Crystal & Symmetry & Functional & V/N [Å3/atom] & experimental value \\
\hline
La₂Sc₂BiSb (lanthanum scandium bismuth antimonide) & I4mm & SevenNet-0 (machine-learned potential) & 29.7 & - \\
intermetallic Ta₆Nb₅ & C2/m & SevenNet-0 (machine-learned potential) & 18.3 & - \\
HfRhCoGa & F-43m & MACE-MPA-0 (machine-learned potential) & 14.6 & - \\
SrMoO4 & I41/amd & hybrid DFT (HSE06) & 16.9 & SrMoO4 (I41/a): volume = 14.64 Å³/atom (298 K, diffraction) \\
ZnAg₂AsSe₃S & P1 & DFT-PBEsol & 24.0 & - \\
ZnCd₃S₃Te & Pm & PET-MAD-S 1.6 (machine-learned potential) & 26.0 & - \\
Ga₃NAsSb & Imm2 & DFT (r2SCAN) & 20.1 & - \\
RuAs3 & P-1 & DFT-PBEsol & 18.0 & - \\